Relaxed structures from a DFT study of P on Se's site in As2Se3 (P21/c)

They can include metastable forms and reference structures, such as a clean host or a free molecule. Learned potentials proposed many of the starting structures, and made any amorphous part.

A periodic cell (As24PSe35, atomic moments summing to 0.5 μB), relaxed in r2SCAN+rVV10 with forces of up to 0.16 eV/Å left:
60
Lattice="0 9.9959 0 0.1042 0 12.0943 12.9675 0 0.0064" pbc="T T T"
As 3.857 6.674 0.076
As 12.419 6.707 0.118
As 8.145 6.727 0.154
Se 8.803 8.803 1.146
Se 0.187 8.732 1.181
Se 4.337 8.725 1.212
Se 1.917 1.978 1.464
Se 6.262 1.987 1.464
Se 10.574 2.054 1.467
Se 2.274 5.765 1.767
Se 6.627 5.914 1.881
Se 10.893 5.918 1.859
As 1.743 7.839 2.778
As 6.007 8.038 2.84
As 10.359 8.057 2.856
As 0.528 3.021 3.179
As 4.825 2.997 3.17
As 9.157 3.081 3.174
Se 4.252 0.883 4.189
Se 12.86 0.922 4.2
Se 8.589 0.96 4.175
Se 4.624 7.043 4.572
Se 8.936 7.137 4.605
Se 2.111 3.794 4.837
Se 6.364 3.813 4.852
Se 10.689 3.863 4.874
Se 12.701 6.723 5.335
As 2.737 1.748 5.906
As 7.069 1.777 5.895
As 11.382 1.82 5.92
As 1.518 8.206 6.187
As 6.024 8.28 6.166
As 10.286 8.433 6.223
P 11.184 6.44 7.074
Se 2.407 6.207 7.222
Se 6.656 6.21 7.2
Se 4.146 2.956 7.512
Se 8.457 3.007 7.502
Se 12.808 3.037 7.511
Se 4.5 9.128 7.861
Se 8.745 9.114 7.966
Se 0.348 9.196 8.028
As 3.978 6.987 8.855
As 8.2 6.953 8.894
As 12.619 7.038 8.872
As 2.75 1.949 9.246
As 7.078 1.967 9.228
As 11.397 2.001 9.219
Se 2.171 4.068 10.24
Se 6.472 4.072 10.235
Se 10.814 4.114 10.223
Se 2.558 7.926 10.621
Se 6.809 7.922 10.648
Se 11.124 7.925 10.584
Se 4.319 1.16 10.915
Se 8.663 1.202 10.893
Se 12.928 1.19 10.915
As 9.288 3.262 11.936
As 0.649 3.234 11.953
As 4.968 3.213 11.956
